| crystal | space group | theory | remark | result | measured |
|---|---|---|---|---|---|
| KSb | P21/c | r2SCAN | - | lattice parameter a 7.222 Å; lattice constant b 6.984 Å; cell length c 13.462 Å; lattice parameter β 115.05 degrees | a = 7.156, b = 6.917, c = 13.355 Å (diffraction, on the paper's own axes) |
| Eu3Sb4S9 | Pnma | revPBE | it relaxed far from the starting structure | mean atomic volume 26.5 Å³/atom | volume 24.77 Å³/atom (diffraction) |